DFT results

| formula | space group | case | theory | remark | result | experiment |
|---|---|---|---|---|---|---|
| cubic CdF6Sn | Fm-3m | 16 GPa | WC | - | V/N 16.1 Å³/atom | CdF6Sn (R-3) at ambient pressure: volume = 15.06 Å³/atom (diffraction) |
| NbCoSi2 | P4/nmm | - | HSE06 hybrid DFT | without LO-TO splitting | maximum zone-center phonon frequency (no LO-TO splitting) 436 cm^-1 | - |
| monoclinic Bi2NbO8Ta | P2 | - | GW (G₀W₀@r2SCAN) | - | calculated bandgap energy 3.41 eV | - |
| Al3BSb4 | Amm2 | - | HSEsol | - | calculated bandgap energy 0.37 eV | - |
| NaBaSF | P4/nmm | +3.6% uniaxial strain along [001], other dimensions held | PBEsol+D3(BJ) | - | strain energy per atom 5.478 meV/atom; applied uniaxial stress (σ > 0 for tension) 2.267 GPa | - |
| rhombohedral Br2SiY2 | R-3m | - | r2SCAN+D3(BJ) | - | mass density 4.254 g/cm^3; average distance from each atom to its closest neighbor 2.889 Å; a-axis lattice constant 4.098 Å; cell parameter along the c axis 29.45 Å; avg. NN distance at the Si site (6 neighbors) 2.851 Å | - |
| orthorhombic ordered Sc0.25Al0.75N | Amm2 | 4 GPa | r2SCAN meta-GGA | - | maximum distance from N to its first-shell neighbors 2.049 Å; volume strain ε_V -2.018 % | - |
| hexagonal Ga2In6Mn | P-62m | - | HSE06 hybrid DFT | doubtful | spin polarisation in the vicinity of the Fermi level -21.97 % | - |
| cubic Ba2IrNiO6 | Fm-3m | - | TPSS | - | net spin moment 0.50 Bohr magnetons per atom | - |
| Ca4MgCdPd4 | C2/m | - | HSE06 hybrid DFT | - | formation energy -0.74 eV per atom | - |
| rhombohedral Br6CuHfLi | R3 | sheared by +0.75% between the [1-100] and [0001] axes | r2SCAN+D3(BJ)-ATM | - | strain energy per atom 0.025 meV/atom; shear stress σ_s 0.038 GPa | - |
| Pd4InGaAl4 | C2/m | - | r2SCAN meta-GGA | - | mass density 7.133 g/cm^3; average distance from each atom to its closest neighbor 2.519 Å; a-axis lattice constant 12.79 Å; unit-cell edge length b 4.303 Å; cell parameter along the c axis 7.497 Å; β (conventional cell) 125.8 ° | - |